In2Si2O7 [C2/m] by PBEsol → mean electron mass 0.34 m_e
Co₄Mn₃WP₄ [Pm, #6], (100) biaxial strain, ε = +1.5% by PBE → computed band gap 0.0 eV
ZrP [Fm3̄m, #225], at a pressure of 2.5 GPa by LAK → density of states within about 0.2 eV of the Fermi level 0.446 states/eV per atom, mean Fermi velocity 8.279 10⁵ m/s
Li₄OI₂, free-standing 2D crystal, biaxial strain ε∥ = +0.75% by HSE06 → electron affinity 1.3 eV
InAg [P6̄m2, #187], (112̄0) biaxial strain, ε = +1% by PBEsol → volume 20 Å³/atom
Ga₄PAs₃ [P4̄m2, #115] by GW (G₀W₀@PBE) → computed smallest direct gap 1.567 eV; vs lab value: Ga4PAs3 (alloy, F-43m): band gap 1.72 eV (film, photoluminescence)
Cu₄Au₃ [Imm2, #44], (001) biaxial strain, ε = -2% by PBEsol → lattice constant a 2.713 Å, lattice constant b 3.404 Å, lattice constant c 20.79 Å, density 14.62 g/cm³, mean distance to the nearest neighbour 2.581 Å, shortest distance from Cu to its first shell of neighbours 2.494 Å
GaIn₃O₆ [R3, #146] by PBE → mean electron mass 0.15 m_e
Ta₂NaKS₆ [P4/mmm, #123] by PBEsol → energy of formation -1.0 eV/atom
PbTiSr₂O₆ [I4/m, #87] by PBEsol → computed smallest direct gap 1.725 eV
ZnGaInO₄ [R3m, #160], biaxially strained by +1.5% in the (0001) plane, cell otherwise fixed by r2SCAN → computed band gap 1.5 eV; vs lab value: unstrained ZnGaInO4 (R-3m): band gap 3.27 eV (powder, optical gap)
Ti₄GeSi₇ [C2, #5], +2.4% uniaxial strain parallel to [001] by PET-OMat-S (machine-learned potential) → energy relative to the unstrained cell 8.048 meV/atom, uniaxial stress, positive in tension 7.098 GPa
GeSiO₄ [P2₁, #4], (001) biaxial strain, ε = +1.5% by PET-OMat-S+D3(BJ) (machine-learned potential) → energy relative to the unstrained cell 1.127 meV/atom, mean in-plane stress, positive in tension 0.853 GPa
CdRbF₃ [Pm3̄m, #221] by RPBE → computed smallest direct gap 4.304 eV
B₃NP₂ [P3m1, #156], uniaxial strain ∥ [112̄0]: +1.5%, transverse dimensions constant by PBE → mean electron mass 0.29 m_e
SrAl2HfO6 [P4/mmm], at 10 GPa by PBEsol → volume 10 Å³/atom
fcc Ir [Fm3̄m, #225] by vdW-DF-C09 → density of states within about 0.2 eV of the Fermi level 0.928 states/eV per atom, mean Fermi velocity 7.860 10⁵ m/s, Drude plasma energy (mean over directions) 10.74 eV, resistivity times mean free path, ρλ (mean over directions) 3.660 10⁻¹⁶ Ω m²; vs lab value: Ir (Fm-3m): product of resistivity and mean free path 3.8 10⁻¹⁶ Ω m² (film, 295 K, by Fuchs' model, Fuchs-Sondheimer fit of resistivity against thickness)
Mg4SnSiO8 [P3m1] by MACE-MPA-0 (machine-learned potential) → shear modulus (Hill average) 23.09 GPa, Young's modulus (Hill average) 64.15 GPa, elastic constant C11 122.5 GPa, elastic constant C12 81.14 GPa, elastic constant C13 54.21 GPa, elastic constant C33 272.2 GPa
Nb₅ZrN₆ [C2/m, #12] by PW91 → density of states within about 0.4 eV of the Fermi level 0.453 states/eV per atom
NaLaTi2O6 [I-42m], +2.4% biaxial strain in the (001) plane by PBEsol → volume 12 Å³/atom
Sn₂AuPd [P3̄m1, #164] by PBEsol → energy of formation -0.3 eV/atom
V₂Ti₂HfN₅ [R3m, #160] by PBE → energy of formation -1.4 eV/atom
Ni₂FeCrP₂ [P6̄2m, #189], (0001) biaxial strain, ε = +1.5% by PBE → density of states within about 0.4 eV of the Fermi level 0.769 states/eV per atom, spin polarisation near the Fermi level -20.37 %, largest spin moment on one atom 2.125 μB, energy relative to the unstrained cell 4.305 meV/atom, mean in-plane stress, positive in tension 3.432 GPa
BiAg₂O₃ [Pc, #7], shear strain of +1.12% between the [100] and [010] directions by r2SCAN → hole mass (harmonic mean over directions) 1.218 m_e, energy relative to the unstrained cell 0.122 meV/atom, shear stress 0.221 GPa
GaInPAs [R3m, #160] by PBE0 → computed smallest direct gap 1.308 eV
ScInRb₂Se₄ [I4̄2m, #121] by AM05 (remark: without LO-TO splitting) → top optical phonon 269 cm-1
ZnMgO₂ [Pmc2₁, #26], +2% uniaxial strain parallel to [100] by PET-MAD-S 1.6 (machine-learned potential) → lowest optical phonon at the zone centre (negative if imaginary) 102.4 cm⁻¹
AgLiCl2 [R-3m] by PBEsol → volume 19 Å³/atom
Al₃Sc₂YN₆ [Cm, #8] by LDA (remark: doubtful: it includes the strain energy of another functional's geometry) → energy of formation -1.8 eV/atom
Eu2AgCuAs2 [P-6m2], on the lattice of Eu2AgCuP2 by PBEsol → mean distance to the nearest neighbour 2.627 Å, mean distance from the As site to its 3 nearest neighbours 2.400 Å
Pb₅S₃Te₂ [I4/mmm, #139], (110) biaxial strain, ε = -0.75% by PET-MAD-S 1.6 (machine-learned potential) → volume 30 Å³/atom
Sr₄As₂O [I4/mmm, #139] by PBEsol → lowest optical phonon at the zone centre (negative if imaginary) 20.70 cm⁻¹